compound  symmetry  case  functional  remark  result  experimental value
BaRhO₆I  P312  at a pressure of 10 GPa  CHGNet 0.3.0 (machine-learned potential)  -  mean atomic volume 14.4 Å^3/atom  -
PdCo2PtSn2  P3m1  -  DFT-PBEsol  -  bulk modulus 165 GPa  -
ordered In₀.₄Al₀.₆As₀.₆Sb₀.₄  Imm2  -  DFT-r2SCAN  -  calculated E_g^dir 0.767 eV  -
Cr₆RuPd  Pm-3  -  MACE-MPA-0 (machine-learned potential)  -  enthalpy of formation 0.15 eV/atom  -
Ag₃AuIn₈  I4/m  -  r²SCAN+SOC  doubtful  density of states N(E) averaged over approximately E_F ± 0.4 eV 0.343 states/eV per atom  -
AgAu₃O₄  P-1  P-1 chemical order, 46% hetero-pairs  DFT-r2SCAN  -  density of states N(E) averaged over approximately E_F ± 0.4 eV 0.254 states/eV per atom  -
ordered Zn₀.₂₅Mg₀.₇₅S  P-43m  -  DFT-PBEsol  -  bulk modulus 27 GPa  -
CH₃SiNO  Pnma  -  HSE06+D3  -  calculated energy gap 7.20 eV  -
Cu3As2O8  P-1  -  DFT-PBEsol  not the ground state  mean atomic volume 11.9 Å^3/atom  Cu3As2O8 (P21/c): volume 11.85 Å³/atom (diffraction)
CaHfPb₂O₆  P4mm  -  LDA+U  -  calculated energy gap 1.05 eV  -
Ba4PtPd  C2/m  -  DFT-PBEsol  -  enthalpy of formation -0.50 eV/atom  -
gamma-trititanium pentaoxide  -  -  DFT-PBEsol  -  density of states N(E) averaged over approximately E_F ± 0.4 eV 0.701 states/eV per atom  -
Cd2BiPO6  Cmc21  -  AK13  doubtful  hole effective mass m_h* harmonically averaged over directions 2.584 m_e  -
C24H20ClNO2Te2  P-1  -  r²SCAN+D3(BJ)  without LO-TO splitting  highest phonon wavenumber at q = 0 (without LO–TO splitting) 3211 cm^-1  -
Cu3AsSe4  P-43m  -  DFT (LDA)  -  mean atomic volume 20.4 Å^3/atom  -
Ti₅Al  Cmmm  (001) in-plane biaxial strain of +0.8%  DFT-r2SCAN  -  unit-cell edge length a 4.101 angstrom; b-axis lattice constant 12.36 angstrom; unit-cell edge length c 4.014 angstrom; density 4.346 g cm⁻³; mean nearest-neighbour distance 2.867 angstrom; minimum distance from Ti to its nearest neighbors 2.867 angstrom  -